Simulation summary

Ca2FeNbO6 (P21/c) / PBE / formation energy from the elements: -2.53 eV per atom
NaV2F6 (C2/m) / r2SCAN+rVV10 / formation energy from the elements: -3.19 eV per atom
CoRu2Be3 (P63/mmc) / r2SCAN / formation energy from the elements: -0.25 eV per atom
(H3O)UO2(PO4) (P21) / r2SCAN+rVV10 / formation energy from the elements: -2.19 eV per atom
BaBe2As2 (I4/mmm), no spin / PBE / formation energy from the elements: -0.63 eV per atom
carobbiite (KF) / r2SCAN+U / formation energy from the elements: -2.94 eV per atom [experimental value: formation enthalpy -568.7 kJ/mol (298 K, thermochemical table)]
Hg6Ge3Se11 (P1), no spin / r2SCAN / formation energy from the elements: -0.23 eV per atom
KFe3O5 (R32) / r2SCAN / formation energy from the elements: -1.72 eV per atom